DFT results

omega-phase titanium, P = 12 GPa
functional: GGA-PBE
volume: 15.6 Å^3/atom
experiment: Ti (P63/mmc) at ambient pressure: volume 17.66 Å³/atom (diffraction)

AgMo$_{5}$ (P2/m), uniaxial [001] strain of -2%
functional: MACE-MPA-0 (machine-learned potential)
volume: 16.0 Å^3/atom

NiRu (P4/mmm)
functional: r2SCAN+rVV10
volume: 12.0 Å^3/atom

PZT 50/50 (I4mm)
functional: GGA-PBEsol
volume: 13.3 Å^3/atom

NaBi (P4/mmm)
functional: GGA-PBE
volume: 29.3 Å^3/atom

RuNiGe2 (P21)
functional: PET-OMat-S (machine-learned potential)
volume: 13.8 Å^3/atom

Nb$_{4}$HfN$_{5}$ (I4/mmm)
functional: PET-OMAD-S (machine-learned potential)
volume: 10.7 Å^3/atom

stannite Cu2CdSnSe4 (I-42m)
functional: GGA-PBEsol
volume: 24.1 Å^3/atom
experiment: volume 24.26 Å³/atom (diffraction)

Bi$_{2}$Ba$_{2}$O$_{5}$ (P2$_{1}$/c), +2.4% biaxial strain parallel to (001)
functional: GGA-PBE
volume: 20.3 Å^3/atom

WHfN$_{2}$ (P$\bar{6}$)
functional: PET-MAD-S 1.6 (machine-learned potential)
volume: 11.6 Å^3/atom

bismuth disulfide (C2/m), +1% biaxial strain parallel to (001)
functional: PBE+D3(BJ)
volume: 23.5 Å^3/atom

SnCsCl$_{2}$Br perovskite (P4/mmm), +2% biaxial strain parallel to (001)
functional: r²SCAN
volume: 37.6 Å^3/atom

TiZrSn$_{2}$O$_{6}$ (P4mm)
functional: SevenNet-l3i5 (machine-learned potential)
volume: 14.4 Å^3/atom

ZnSO4 (I-4)
functional: GGA-PBEsol
volume: 15.2 Å^3/atom
experiment: ZnSO4 (Pnma): volume 11.55 Å³/atom (diffraction)

TaCaO$_{3}$ (Pm$\bar{3}$m)
functional: LDA
volume: 12.3 Å^3/atom

Hf$_{3}$Sr$_{2}$BaO$_{9}$ (P$\bar{3}$m1)
functional: GGA-PBE
volume: 14.5 Å^3/atom

Rb$_{5}$PBr$_{2}$ (P4/mmm)
functional: PET-MAD-S 1.6+D3(BJ) (machine-learned potential)
volume: 50.4 Å^3/atom

Bi$_{2}$SnTe$_{4}$ (I$\bar{4}$m2), uniaxial [001] strain of +1%
functional: GFN1-xTB (tight binding)
volume: 30.6 Å^3/atom

rutile TiO2 (P42/mnm), +1.2% uniaxial strain along [001]
functional: PET-OMAD-S (machine-learned potential)
volume: 10.4 Å^3/atom
experiment: unstrained TiO2 (P42/mnm): volume 10.40 Å³/atom (diffraction)

In2GaP3 (P3m1)
functional: r²SCAN
volume: 23.9 Å^3/atom

L12 PdNi$_{3}$
functional: PET-OMat-S (machine-learned potential)
volume: 12.0 Å^3/atom

TiHfN$_{2}$ (C2/m), R$\bar{3}$m ordering
functional: SevenNet-0 (machine-learned potential)
volume: 10.7 Å^3/atom

rhombohedral aluminium carbide, -1.5% biaxial strain parallel to (0001)
functional: PET-OMat-S+D3(BJ) (machine-learned potential)
volume: 11.1 Å^3/atom
experiment: unstrained Al4C3 (R-3m): volume 11.42 Å³/atom (diffraction)

Al$_{4}$TaTi (Imma), +0.8% biaxial strain parallel to (100)
functional: SevenNet-0 (machine-learned potential)
volume: 16.2 Å^3/atom